Simulation summary

Compound	Space group	System	Functional	Remark	Result	observed
Ta$_5$Mo$_2$	C2/m	-	EAM (force field)	-	volume 17.3 Å^3/atom	-
Na$_6$AsPS$_8$	Pm	uniaxial strain ∥ [001]: -1%	GGA-PBEsol	-	strain energy per atom 0.120 meV per atom; applied uniaxial stress (σ > 0 for tension) -0.138 GPa	-
PdCu$_2$Te$_6$	P$\bar{3}$1m	-	WC+SOC	-	mean density of states in a window of roughly ±0.2 eV centred on E$_F$ 0.552 states/eV per atom	-
Y$_6$ScInN$_8$	C2/m	-	GGA-PBEsol	-	volume 13.7 Å^3/atom	-
β-Al2TiO5	Cmcm	+1.2% biaxial strain in the (001) plane	r²SCAN	-	longest O–X distance (X = first-shell neighbor) 2.125 angstrom; lattice strain perpendicular to the (001) planes -0.926 %	-
B-Ta2O5	C2/c	+2.25% uniaxial strain along [100], other dimensions held	MACE-MPA-0 (machine-learned potential)	-	strain energy per atom 5.366 meV per atom; applied uniaxial stress (σ > 0 for tension) 6.074 GPa	-
Ba2ZnMoO6	Fm-3m	-	HSE12	-	calculated minimum direct band gap 4.204 eV	-
Sr$_2$CoO$_2$ClI	I4mm	-	PET-OMat-S (machine-learned potential)	-	bulk modulus K 35 GPa	-
C2H4N2O2	P21/c	-	rVV10	-	volume 8.8 Å^3/atom	volume 8.97 Å³/atom (100 K, diffraction)
AgSbF$_4$	Pmn2$_1$	-	HSE06@PBE	-	calculated electronic band gap 4.19 eV	-
Ca$_4$PbSeI$_2$	P2/m	-	MS1	doubtful: it includes the strain energy of another functional's geometry	ΔH$_f$ -1.33 eV/atom	-
CoFe$_3$	R$\bar{3}$m	-	DFT-LDA	-	net magnetic moment μ 2.19 Bohr magnetons per atom	CoFe3 (phase not stated): saturation moment per atom 2.5 μB (approximate peak value of Fe-Co alloys near this composition)
LiGe$_2$P$_3$	Cc	-	MS2	doubtful: it includes the strain energy of another functional's geometry	ΔH$_f$ -0.22 eV/atom	-
KV$_2$S$_2$O	P4/mmm	-	MACE-MPA-0 (machine-learned potential)	-	volume 18.9 Å^3/atom	-
AgFe$_2$SbTe$_4$	C2	-	PBEsol+DMFT	-	maximum dynamically screened moment of a d shell in the paramagnetic state 2.841 Bohr magnetons; maximum instantaneous local moment of a d shell 2.937 Bohr magnetons	-
Li8Si	I4/mmm	-	vdW-DF	doubtful: the k-mesh, or the interpolation on it, may be too coarse	mean density of states in a window of roughly ±0.2 eV centred on E$_F$ 0.312 states/eV per atom	-
Sc$_3$UCo$_6$Ge$_2$	P3m1	+2% (0001) biaxial strain	PBEsol+SOC	-	calculated electronic band gap 0.00 eV	-
Cd2HgMg2S4Se	C2	C2 order with 61% unlike pairs	PET-OMAD-S (machine-learned potential)	-	ΔH$_f$ -0.77 eV/atom	-
MnAgCuAl	F$\bar{4}$3m	+1% (001) biaxial strain	r²SCAN	-	mean density of states in a window of roughly ±0.2 eV centred on E$_F$ 0.335 states/eV per atom; mean Fermi velocity ⟨v$_F$⟩ 8.293 10⁵ m/s; spin polarization around the Fermi energy -21.47 %; maximum spin magnetic moment on a single atom 3.885 Bohr magnetons; strain energy per atom 0.401 meV per atom; direction-averaged in-plane stress σ$_{ip}$ (positive for tension) 0.390 GPa	-
C$_{26}$H$_{16}$O$_2$	P2$_1$/c	at 0.5 GPa	HSE06+D3	-	longest H–X distance (X = first-shell neighbor) 1.084 angstrom; volume change -4.317 %	-
C$_{22}$H$_{12}$S$_4$	P$\bar{1}$	-	DFT-LDA	doubtful	hole conductivity effective mass (directional harmonic mean) 4.244 m_0	-
orthorhombic silicon disulfide	Ibam	-4.5% (010) biaxial strain	TASK	-	median photon energy of the optical transitions 9.119 eV	-
MgRhNiIn	F$\bar{4}$3m	-	PET-OMat-S (machine-learned potential)	without LO-TO splitting	highest optical phonon frequency at Γ 273 cm^-1	-
Sr$_6$ZnGa	Cmmm	-	SevenNet-l3i5 (machine-learned potential)	-	lowest optical phonon frequency at Γ (imaginary shown as negative) 37.07 cm^-1	-
Cs$_2$SrF$_4$	I4/mmm	-	r²SCAN	-	electron band mass 0.48 m_0	-
CdTiN$_2$	I4$_1$/amd	-	mBEEF	doubtful: the gap is so narrow that the bands may be inverted	hole conductivity effective mass (directional harmonic mean) 0.607 m_0	-
LuVAsO	Pmma	-	GGA-PBEsol	-	volume 17.2 Å^3/atom	-
In$_7$Te$_{10}$	R32	at 3 GPa	r²SCAN	-	electron band mass 0.40 m_0	-
ordered Hf$_{0.5}$Zr$_{0.5}$O$_2$	Cmmm	-	PBE0@PBE	-	calculated minimum direct band gap 6.355 eV	-
zinc orthotitanate (Zn$_2$TiO$_4$)	P4$_3$22	-	r²SCAN	-	volume 10.8 Å^3/atom	volume 10.81 Å³/atom (diffraction)
Sr$_4$In$_2$Au$_6$Sn$_3$Ge$_5$	Fmm2	-	HSE	-	ΔH$_f$ -0.48 eV/atom	-
ordered Mg$_{0.5}$Cd$_{0.5}$S	P$\bar{4}$m2	lattice fixed to that of MgCdSe$_2$	rMGGAC	-	calculated minimum direct band gap 2.747 eV	-